[DFT-r2SCAN] stishovite (SiO2) (#136): computed band-gap energy = 5.96 eV; vs experiment: optical gap = 8.75 eV (single crystal, 290 K, optical absorption threshold)
[PBE+D3(BJ)] Bi2Br3I3 (Cm), sheet, 2 layers: computed band-gap energy = 2.46 eV
[HSE06@PBE] In2SeS (#31): computed band-gap energy = 1.19 eV
[HSE06@PBE] Au2O3 (Fdd2): computed band-gap energy = 2.49 eV
[HSEsol] GaAlSiO5 (#7): computed band-gap energy = 5.54 eV
[revPBE+D3(BJ)] Cs6OBrCl3 (#167): computed band-gap energy = 2.51 eV
[DFT-PBE] scheelite-type CaWO4 (001) surface, t_film = 8.6 Å: computed band-gap energy = 3.95 eV
[DFT-PBEsol] CdZnO2 (11-20) surface (#156), t_film = 13.5 Å: computed band-gap energy = 0.52 eV